First-principles data

When KNa<sub>2</sub>O<sub>4</sub>Sb in I-42m is calculated with r²SCAN, the volume is 16.2 Å³/atom.

When PtS<sub>3</sub>Se<sub>3</sub>Ti<sub>2</sub> in P3m1 is calculated with rVV10, the volume is 21.3 Å³/atom.

We ran r2SCAN+SOC on ordered Hf<sub>0.25</sub>Ti<sub>0.75</sub> in P4/mmm and found that its volume is 18.6 Å³/atom.

In the lab, Na3N (Pm-3m) shows a volume of 26.37 Å³/atom (293 K, diffraction). When sodium nitride in Pm-3m is calculated with rev-vdW-DF2, the volume is 26.7 Å³/atom.

We ran r²SCAN on NbGe2 in I4/mmm and found that its volume is 16.3 Å³/atom.

We ran PET-OMat-S (machine-learned potential) on Sn6STe5 in P-3m1 (at 3 GPa) and found that its volume is 29.4 Å³/atom.

We ran r2SCAN+D3(BJ) on SnPt2S4Se2 in P3m1 and found that its volume is 20.9 Å³/atom.

We ran HSE06 on Al<sub>6</sub>Sr<sub>2</sub>Zn in C2/m and found that its volume is 21.8 Å³/atom.